DFT results

compound, space group, case, experimental value, method, atomic volume [Å³ per atom]
Sr2Ga3Al5, P-4m2, -, -, PBEsol, 21
ZnAu2Sn, Fm-3m, -, -, HSE06, 19
MgHg2Zn3O6, P3m1, -, -, MACE-MPA-0+D3(BJ) (machine-learned potential), 14
Pb6S5, C2/m, -1% (001) biaxial strain, -, HISS, 27
Ta2GeB, P63/mmc, -, -, PET-OMat-S (machine-learned potential), 15
Nb2Cr, I4/mcm, -, -, HSE06, 16
Na3Cl2Br, P-3m1, -, -, r2SCAN, 23
HfPt2Se5Te, P3m1, -2.4% (0001) biaxial strain, -, r2SCAN+D3(BJ), 23
Ge2C3, Imma, -, -, PBEsol, 12
cubic BAs, F-43m, -, volume = 13.63 Å³/atom (diffraction), PBEsol, 14
BaAgP, P-6m2, -4.5% uniaxial strain along [0001], unstrained BaAgP (P63/mmc): volume = 25.76 Å³/atom (diffraction), PBEsol, 24
Al5P4As, I-4m2, 1 GPa, -, PET-OMat-S (machine-learned potential), 21
Ti8Mo2NiPt, I4/mmm, +0.75% (100) biaxial strain, -, EAM (force field), 17
Cu2ScAlO4, R-3m, "superlattice, 1/1 stacking", -, rigid-ion Morse (force field), 11
Cd2Mg3SSe4, R3m, -, -, MACE-MPA-0 (machine-learned potential), 28
Y2Mn2CoNiGe4, C222, -, -, PBEsol, 16